Computed values

Na2TaNbSe6 (R3) by SevenNet-0 (machine-learned potential) → frequency of the lowest Γ-point optical mode (negative values denote imaginary frequencies) 33.13 1/cm
rutile TiO2, +2% uniaxial strain along [001], other dimensions held by DFT-PBEsol → frequency of the lowest Γ-point optical mode (negative values denote imaginary frequencies) -109.2 1/cm, mean electronic dielectric constant ε∞ 8.101, long-wavelength index of refraction (isotropic average) 2.846 [lab value: unstrained TiO2 (rutile, P42/mnm): electronic permittivity = 7.37 (weighted mean over directions), refractive index = 2.7 (visible)]
LuYAl2O6 (Imm2) by DFT-r2SCAN → frequency of the lowest Γ-point optical mode (negative values denote imaginary frequencies) 79.40 1/cm, mean electronic dielectric constant ε∞ 3.915, long-wavelength index of refraction (isotropic average) 1.979
CuBaF3 (Pm-3m) by DFT-PBE → frequency of the lowest Γ-point optical mode (negative values denote imaginary frequencies) -105.9 1/cm
Cr4Sn2CN (P-3m1) by PET-OMat-S (machine-learned potential) → frequency of the lowest Γ-point optical mode (negative values denote imaginary frequencies) 62.14 1/cm
ordered In0.75Ga0.25N (Pm), +3.6% shear strain between [010] and [100] by GFN1-xTB (tight binding) → frequency of the lowest Γ-point optical mode (negative values denote imaginary frequencies) 67.39 1/cm
HgO (P3221), +0.75% biaxial strain in the (0001) plane by MACE-MPA-0+D3(BJ) (machine-learned potential) → frequency of the lowest Γ-point optical mode (negative values denote imaginary frequencies) 43.38 1/cm
CoAl3 (P4/mmm) by PET-OMat-S (machine-learned potential) → frequency of the lowest Γ-point optical mode (negative values denote imaginary frequencies) 70.30 1/cm
Ga5AlN5P (P3m1) by PET-OMAD-S (machine-learned potential) → frequency of the lowest Γ-point optical mode (negative values denote imaginary frequencies) 61.63 1/cm
Sr2HfNbO6 (P4/mmm) by DFT-PBE → frequency of the lowest Γ-point optical mode (negative values denote imaginary frequencies) -130.6 1/cm
CaF2 (Fm-3m), +4.5% shear strain between [001] and [110] by DFT-r2SCAN → frequency of the lowest Γ-point optical mode (negative values denote imaginary frequencies) 240.4 1/cm, mean electronic dielectric constant ε∞ 2.192, long-wavelength index of refraction (isotropic average) 1.481 [lab value: unstrained CaF2 (Fm-3m): electronic permittivity = 2.02 (295 K, infrared reflectivity), refractive index = 1.4 (approximate)]
Zr2SnHfO8 (I-42m) by MACE-MPA-0 (machine-learned potential) → frequency of the lowest Γ-point optical mode (negative values denote imaginary frequencies) 34.95 1/cm